Computed values

Calculations on Mn2FeO3 (P2/m, no. 10) ((001) plane strained biaxially by -2.25%) with PBE yield a lattice constant a of 5.252 Å, a lattice parameter b of 3.035 Å, a c of 7.747 Å, a crystallographic density D_x of 5.747 g/cm^3, an average nearest-neighbor distance of 2.160 Å and a shortest Mn nearest-neighbour distance of 2.136 Å.
Calculations on Ba2SnTiO6 (Amm2, no. 38) ((001) plane strained biaxially by -0.5%) with PBEsol yield a lattice constant a of 8.008 Å, a lattice parameter b of 5.752 Å, a c of 5.824 Å, a crystallographic density D_x of 6.652 g/cm^3, an average nearest-neighbor distance of 2.117 Å and a shortest Ti nearest-neighbour distance of 1.853 Å.
With PBE, we obtain for CrVTe4 (Imma, no. 74) (at 2 gigapascals) a lattice constant a of 7.282 Å, a lattice parameter b of 7.804 Å, a c of 10.76 Å, a crystallographic density D_x of 6.663 g/cm^3, an average nearest-neighbor distance of 2.693 Å and an avg. NN distance at the Te site (3 neighbors) of 2.695 Å.
Calculations on AuBSe2 (P3m1, no. 156) ((0001) plane strained biaxially by -4.5%) with PBE+D3(BJ) yield a lattice constant a of 2.923 Å, a c of 9.484 Å, a crystallographic density D_x of 8.652 g/cm^3, an average nearest-neighbor distance of 2.210 Å, a shortest B nearest-neighbour distance of 1.972 Å and a maximum first-shell B–neighbour separation r_max of 1.975 Å.
With PBEsol, we obtain for GaBP2 (P3m1, no. 156) ((0001) plane strained biaxially by +1.6%) a lattice constant a of 3.544 Å, a c of 5.883 Å, a crystallographic density D_x of 3.697 g/cm^3, an average nearest-neighbor distance of 2.087 Å, a shortest P nearest-neighbour distance of 1.977 Å and a maximum first-shell P–neighbour separation r_max of 2.337 Å.
With PBE, we obtain for GaAlSb2 (Cm) (-1% biaxial strain in the (001) plane) a lattice constant a of 6.226 Å, a lattice parameter b of 5.528 Å, a c of 6.284 Å, a crystallographic density D_x of 5.983 g/cm^3, an average nearest-neighbor distance of 2.819 Å and a shortest Al nearest-neighbour distance of 2.793 Å.
With PBE+D3(BJ), we obtain for TiSnSe4 (P3m1, no. 156) ((0001) plane strained biaxially by +2%) a lattice constant a of 3.749 Å, a c of 11.78 Å, a crystallographic density D_x of 5.586 g/cm^3, an average nearest-neighbor distance of 2.652 Å, a shortest Se nearest-neighbour distance of 2.597 Å and a maximum first-shell Se–neighbour separation r_max of 2.709 Å.
In experiments on Ni3Al (Pm-3m) at ambient pressure, a = 3.57 Å (property table). In experiments on Ni3Al (Pm-3m) at ambient pressure, the density is 7.5 g/cm³. Calculations on γ′-trinickel aluminide (at 4 gigapascals) with PBEsol yield a lattice constant a of 3.497 Å, a crystallographic density D_x of 7.886 g/cm^3, an average nearest-neighbor distance of 2.473 Å, a shortest Ni nearest-neighbour distance of 2.473 Å, a maximum first-shell Ni–neighbour separation r_max of 2.473 Å and a dilatation ΔV/V of -1.877 %.
With PBE, we obtain for Sn2STe (P4/mmm) (at 0.5 GPa) a lattice constant a of 4.334 Å, a c of 6.169 Å, a crystallographic density D_x of 5.691 g/cm^3, an average nearest-neighbor distance of 3.064 Å, a shortest S nearest-neighbour distance of 3.064 Å and a maximum first-shell S–neighbour separation r_max of 3.085 Å.
Experimentally, K2SiF6 (Fm-3m) has a = 8.133 Å (299 K, powder X-ray diffractometer) and a density of 2.66 g/cm³ (cubic). With PBEsol, we obtain for cubic KSF (Fm-3m, no. 225) a lattice constant a of 8.072 Å, a crystallographic density D_x of 2.782 g/cm^3 and an average nearest-neighbor distance of 1.967 Å.
With r2SCAN+rVV10, we obtain for Nb2WMoS8 (Pmm2) (+2% biaxial strain in the (010) plane) a lattice constant a of 3.323 Å, a lattice parameter b of 11.98 Å, a c of 5.764 Å, a crystallographic density D_x of 5.225 g/cm^3, an average nearest-neighbor distance of 2.450 Å and a shortest Mo nearest-neighbour distance of 2.442 Å.
As measured, BaBiO3 (perovskite, C2/m) has a = 4.354 Å (pseudo-cubic cell parameter of monoclinic crystal, powder x-ray diffraction, on the paper's own axes). As measured, unstrained BaBiO3 (orthorhombic) has a density of 7.88 g/cm³. With r2SCAN, we obtain for monoclinic barium bismuth oxide (C2/m, no. 12) ((010) plane strained biaxially by -1.2%) a lattice constant a of 10.52 Å, a lattice parameter b of 6.216 Å, a c of 6.139 Å, a crystallographic density D_x of 7.994 g/cm^3, an average nearest-neighbor distance of 2.246 Å and a shortest O nearest-neighbour distance of 2.114 Å.
Calculations on MgBeZn2S4 (R3m) (-2.4% uniaxial strain along [1-100]) with PBEsol yield a lattice constant a of 3.688 Å, a c of 37.20 Å, a crystallographic density D_x of 3.271 g/cm^3, an average nearest-neighbor distance of 2.239 Å, a shortest Be nearest-neighbour distance of 2.077 Å and a maximum first-shell Be–neighbour separation r_max of 2.249 Å.
With PBEsol, we obtain for YLuF6 (P2/m, no. 10) a lattice constant a of 4.293 Å, a lattice parameter b of 3.886 Å, a c of 6.730 Å, a crystallographic density D_x of 5.588 g/cm^3 and a lattice parameter β (conventional cell) of 90.01 degrees.
With PBE, we obtain for MgCd2Zn2O5 (C2/m) (-2.25% uniaxial strain along [100]) a lattice constant a of 9.776 Å, a lattice parameter b of 4.580 Å, a c of 7.107 Å, a crystallographic density D_x of 6.645 g/cm^3, an average nearest-neighbor distance of 2.124 Å and a shortest Zn nearest-neighbour distance of 2.094 Å.
With PBE, we obtain for Pt3PdSi4 (Pm, no. 6) a lattice constant a of 5.648 Å, a lattice parameter b of 3.592 Å, a c of 6.031 Å, a crystallographic density D_x of 10.91 g/cm^3, an average nearest-neighbor distance of 2.442 Å and a lattice parameter β (conventional cell) of 90.10 degrees.
Experimentally, Sr2CoSi2O7 (P-421m) has a = 8.03, c = 5.16 Å (295 K). With PBE+U, we obtain for Sr2CoSi2O7 (P-421m) a lattice constant a of 8.104 Å and a c of 5.229 Å.
When Hf0.5Ti0.5O2 (Pbcn) is measured, the density is 7.21 g/cm³. With PBEsol, we obtain for ordered Hf0.5Ti0.5O2 (P-4m2, no. 115) a lattice constant a of 3.469 Å, a c of 5.125 Å, a crystallographic density D_x of 7.817 g/cm^3 and an average nearest-neighbor distance of 1.977 Å.
As measured, HfS2 (P-3m1) has a density of 6.03 g/cm³. With PBE, we obtain for hafnium(IV) sulfide (HfS2) (P42/nmc, no. 137) a lattice constant a of 4.374 Å, a c of 6.412 Å, a crystallographic density D_x of 6.569 g/cm^3, an average nearest-neighbor distance of 2.528 Å and a min. NN distance for Hf of 2.528 Å.
Calculations on ordered In0.5Al1.5O3 (R3, no. 146) with PBE yield a lattice constant a of 5.005 Å, a c of 13.46 Å, a crystallographic density D_x of 4.978 g/cm^3 and an average nearest-neighbor distance of 1.911 Å.
Calculations on Sc3V3Tl2C2 (P-4m2, no. 115) ((110) plane strained biaxially by -1%) with PBE yield a lattice constant a of 4.338 Å, a c of 8.486 Å, a crystallographic density D_x of 7.493 g/cm^3, an average nearest-neighbor distance of 2.294 Å, a shortest Sc nearest-neighbour distance of 2.169 Å and a maximum first-shell Sc–neighbour separation r_max of 2.225 Å.
Experiment gives LiNbO3 (R-3c) a = 5.138, c = 13.499 Å (diffraction). Experiment gives LiNbO3 (point group 3m, R3c) a density of 4.7 g/cm³ (single crystal). With PBEsol, we obtain for paraelectric lithium metaniobate a lattice constant a of 5.183 Å, a c of 13.65 Å, a crystallographic density D_x of 4.638 g/cm^3, an average nearest-neighbor distance of 1.970 Å, a shortest O nearest-neighbour distance of 1.967 Å and a maximum first-shell O–neighbour separation r_max of 1.981 Å.
Experimentally, FeB (Pnma) has a = 5.501, b = 2.948, c = 4.06 Å (powder X-ray diffraction, on the paper's own axes). Experimentally, unstrained FeB (Pnma) has a density of 6.75 g/cm³. Calculations on β-iron monoboride (Pnma, no. 62) ((001) plane strained biaxially by -2.25%) with PBE yield a lattice constant a of 5.321 Å, a lattice parameter b of 2.881 Å, a c of 4.083 Å, a crystallographic density D_x of 7.073 g/cm^3, an average nearest-neighbor distance of 1.939 Å and a shortest Fe nearest-neighbour distance of 2.106 Å.
With PBEsol, we obtain for Pb2HfSnO6 (I4mm, no. 107) (at 6 gigapascals) a lattice constant a of 5.724 Å, a c of 8.150 Å, a crystallographic density D_x of 10.04 g/cm^3 and an average nearest-neighbor distance of 2.123 Å.